{"formula": "SrBi2O6", "sg": "P-31m", "case": "on the r2SCAN structure", "xc": "G0W0 from r²SCAN", "calculated direct band gap [eV]": 3.35}
{"formula": "Na₂Ti₃O₇ (sodium titanium oxide)", "sg": "P2₁/m", "xc": "AM05", "calculated direct band gap [eV]": 3.16, "expt.": "optical gap = 3.7 eV (pristine, undoped, UV-vis diffuse reflectance)"}
{"formula": "chalcopyrite ZnSiP₂", "sg": "I-42d", "xc": "PBE+D3", "calculated direct band gap [eV]": 1.27, "expt.": "smallest direct gap = 3.03 eV (80 K, thermoreflection)"}
{"formula": "Eu₂W₃O₁₂ (europium tungsten oxide)", "sg": "C2/c", "xc": "r²SCANh", "calculated direct band gap [eV]": 2.22}
{"formula": "Ba2YGaTe5", "sg": "Cmc21", "xc": "optB86b-vdW", "calculated direct band gap [eV]": 0.31, "expt.": "band gap = 1.08 eV (powder, diffuse reflectance)"}
{"formula": "Na2In2GeS6", "sg": "Cc", "xc": "BEEF-vdW", "calculated direct band gap [eV]": 2.24, "expt.": "band gap = 3.17 eV (powder, 298 K, UV-vis diffuse reflectance)"}
{"formula": "In(OH)₃", "sg": "R-3", "xc": "r²SCAN0", "calculated direct band gap [eV]": 6.02, "expt.": "In(OH)3 (Im-3): band gap = 5.17 eV"}
{"formula": "Ga4SnS7", "sg": "Pc", "case": "on the r2SCAN structure", "xc": "LC-ωPBE", "calculated direct band gap [eV]": 8.30, "expt.": "band gap = 3.1 eV"}
{"formula": "tarapacaite (K₂CrO₄)", "xc": "vdW-DF2", "calculated direct band gap [eV]": 2.75}
{"formula": "UO2", "sg": "Fm-3m", "case": "on the r2SCAN+U structure", "xc": "HSE06", "calculated direct band gap [eV]": 2.47, "expt.": "band gap = 1.87 eV (approximate value)"}
{"formula": "CdI2-type ZrSe₂", "xc": "revPBE", "remark": "it relaxed far from the starting structure", "calculated direct band gap [eV]": 1.17, "expt.": "smallest direct gap = 1.61 eV"}
{"formula": "stibiocolumbite (NbSbO₄)", "xc": "r²SCANh", "calculated direct band gap [eV]": 3.80, "expt.": "band gap = 3.1 eV (powder, diffuse reflectance)"}